Simulation summary

Within r2SCAN+rVV10, NiMnFeO4 [Imma, orthorhombic] is found to have a volume of 10 Å³ per atom.

Within PBE, Ca3GdMg4 [Im-3m] is found to have a volume of 30 Å³ per atom.

Within r2SCAN, CuV2S4 [Fd-3m, cubic] is found to have a volume of 17 Å³ per atom.

silver(I) perrhenate [Imma, orthorhombic] (spin polarization neglected) was studied in r2SCAN, where its volume equals 15 Å³ per atom. Measurements on AgReO4 (I41/a) find a volume of 14.18 Å³/atom (297 K, diffraction).

Na2Nb4O11 [C2/m, monoclinic] was studied in r2SCAN, where its volume equals 12 Å³ per atom. Measurements on Na2Nb4O11 (C2/c) find a volume of 12.01 Å³/atom (diffraction).

RbYTe2 [R-3m, rhombohedral] was studied in r2SCAN, where its volume equals 38 Å³ per atom.

MgAgSb [C2/m] was studied in r2SCAN, where its volume equals 23 Å³ per atom. Measurements on MgAgSb (I-4c2) find a volume of 22.27 Å³/atom (diffraction).

Within r2SCAN, LiMnNiGe [F-43m, cubic] is found to have a volume of 12 Å³ per atom.

CaMn2N2 [P42/nmc] was studied in r2SCAN, where its volume equals 14 Å³ per atom.

ZrH [Fm-3m] (no spin) was studied in r2SCAN, where its volume equals 13 Å³ per atom. Experiment gives ZrH (P42/mmc) a volume of 13.01 Å³/atom (diffraction).

NdTeCl [Pnma, orthorhombic] was studied in PBE, where its volume equals 28 Å³ per atom.

Within r2SCAN+rVV10, Pb2(IO3)F3 [Aem2, orthorhombic] is found to have a volume of 17 Å³ per atom.

K2PdBr3F3 [R3m, rhombohedral] was studied in r2SCAN+rVV10, where its volume equals 24 Å³ per atom.

Within PBE, tellurium [I41/acd, tetragonal] is found to have a volume of 34 Å³ per atom. Experiment gives Te (P3121) a volume of 33.94 Å³/atom (diffraction).

Within PBE, Eu3SeF4 [R-3m, rhombohedral] is found to have a volume of 20 Å³ per atom.

Within r2SCAN, BC6 [R-3] is found to have a volume of 6 Å³ per atom.

ZnBe2Cl6 [I-42d, tetragonal] was studied in PBE, where its volume equals 24 Å³ per atom.

TaNSe [P213, cubic] was studied in r2SCANh, where its volume equals 15 Å³ per atom.

Within r2SCAN+rVV10, BaZn2P2 [P-3m1, trigonal] is found to have a volume of 22 Å³ per atom. In experiments on BaZn2P2 (I4/mmm), the volume is 21.37 Å³/atom (diffraction).

Within PBE, Mg5Pd3Bi [P63/mcm] is found to have a volume of 19 Å³ per atom.

Within PBE, CsFeS2 [Immm] is found to have a volume of 30 Å³ per atom. As measured, it has a volume of 28.79 Å³/atom (diffraction).

BaPdO2 [Cmcm, orthorhombic] was studied in HSE06, where its volume equals 17 Å³ per atom.

defect pyrochlore CsW2O6 was studied in r2SCAN, where its volume equals 15 Å³ per atom.

Within r2SCAN, Y2AsO2 [P-3m1, trigonal] is found to have a volume of 18 Å³ per atom.

AsCl5 [P-43m] was studied in r2SCAN+D4, where its volume equals 32 Å³ per atom.

Within r2SCAN, murdochite-type PbCu6O8 is found to have a volume of 13 Å³ per atom.

Au3In [Pmmn] was studied in r2SCAN, where its volume equals 18 Å³ per atom. In experiments on it, the volume is 17.98 Å³/atom (diffraction).

Within r2SCAN, Ba2CuTeO6 [C2/m] is found to have a volume of 14 Å³ per atom. In the lab, Ba2CuTeO6 (I4/m) shows a volume of 13.50 Å³/atom (diffraction).

Within PBE+U, FeVMoO7 [P-1, triclinic] is found to have a volume of 15 Å³ per atom. In the lab, it shows a volume of 14.30 Å³/atom (153 K, diffraction).

Within r2SCAN, lithium tetrahydrogallate [I41/a, tetragonal] is found to have a volume of 10 Å³ per atom.

KNaV2O6 [C2/c] was studied in r2SCAN, where its volume equals 15 Å³ per atom. In experiments on it, the volume is 15.07 Å³/atom (296 K, diffraction).

zirconium trisulphide [P21/m, monoclinic] was studied in HSEsol, where its volume equals 21 Å³ per atom.